## rock-salt strontium oxide, +1.6% biaxial strain in (001), no Poisson relaxation
HSE results
computed energy band gap: 4.71 eV
experiment: unstrained SrO (Fm-3m): band gap 5.8 eV

## Al2B3P5 (Imm2)
SCAN0 results
computed energy band gap: 1.77 eV

## MnCo2Sn (Fm-3m), +1.5% biaxial strain in the (001) plane
GGA-PBEsol results
computed energy band gap: 0.00 eV

## zinc-blende boron arsenide, +1.12% [110]/[001] shear strain
GAM results
computed energy band gap: 1.40 eV
experiment: unstrained BAs (cubic (zinc blende), F-43m): band gap 1.82 eV (single crystal, 300 K, UV-visible absorption)

## CaCd₃F₈ (Pm3̄m)
HISS+SOC results
computed energy band gap: 6.92 eV

## SnSi3 (Cmcm), -1.5% biaxial strain in the (100) plane
r²SCAN results
computed energy band gap: 0.00 eV

## Hg₂Zn₃Se₄Te (R3m), under biaxial strain of +1% in the (0001) plane
BEEF-vdW results
computed energy band gap: 0.00 eV

## Sc₃In₃Ga₂N₈ (P2/m)
MS-PBEl results
computed energy band gap: 1.46 eV